Calculated properties

Q: What does r2SCAN meta-GGA give for InY2 in P-62m?
A: The V/N is 29.6 A^3/atom.
Experimentally, InY2 (P63/mmc) has a volume of 28.26 Å³/atom (diffraction).

Q: What does HSE06 hybrid DFT give for BiSr4I5 in C2/m?
A: The calculated E_g (direct) is 2.02 eV, the calculated energy gap including spin-orbit interaction is 1.67 eV and the calculated lowest direct bandgap including spin-orbit interaction is 1.73 eV.

Task: estimate the r2SCAN meta-GGA result for ZnPd2Sr in R-3m (remark: metallic, and in good metals electrons carry most of the heat).
Answer: electronic thermal conductivity from the Wiedemann–Franz law at 300 K 100 W m-1 K-1, bulk modulus divided by modulus of rigidity 2.15, speed of longitudinal sound waves 3.67 km/s, shear sound velocity 1.97 km/s, Debye velocity 2.20 km/s, Debye temperature T_D 235 K and minimum lattice thermal conductivity κ_min 0.54 W m-1 K-1

Q: What does r2SCAN meta-GGA give for Y8As3PS3 in R-3m?
A: The Y 4d electron count per atom (filled states) is 2.1, the As 4s electron count per atom (filled states) is 1.5, the barycentre of the filled part of the As 4s band referenced to the Fermi energy is -11.29 eV, the As 4p electron count per atom (filled states) is 3.9, the barycentre of the filled part of the As 4p band referenced to the Fermi energy is -3.16 eV and the P 3p electron count per atom (filled states) is 3.9.

Q: What does r2SCAN+rVV10 give for PaBa2Cs3Te6 in C2/m?
A: The average atomic basin volume of cesium from Bader analysis is 42.1 Å^3, the average atomic basin volume of barium from Bader analysis is 30.0 Å^3, the average atomic basin volume of protactinium from Bader analysis is 22.6 Å^3 and the average atomic basin volume of tellurium from Bader analysis is 54.6 Å^3.

Q: What does r2SCAN+rVV10 give for OsAc3Br3 in P2_1/m?
A: The density of states at the Fermi level is 0.054 per eV per atom.

Q: What does r2SCAN meta-GGA give for YMgRh2 in P4/mmm?
A: The reflectivity for light of wavelength 450 nm is 41 %, the reflectivity for light of wavelength 550 nm is 54 %, the reflectivity for light of wavelength 633 nm is 59 % and the reflectivity for light of wavelength 650 nm is 60 %.

Q: What does r2SCAN meta-GGA give for Ga3Ag3Sr in R-3m?
A: The average atomic basin volume of strontium from Bader analysis is 19.9 Å^3, the average atomic basin volume of silver from Bader analysis is 21.6 Å^3 and the average atomic basin volume of gallium from Bader analysis is 19.5 Å^3.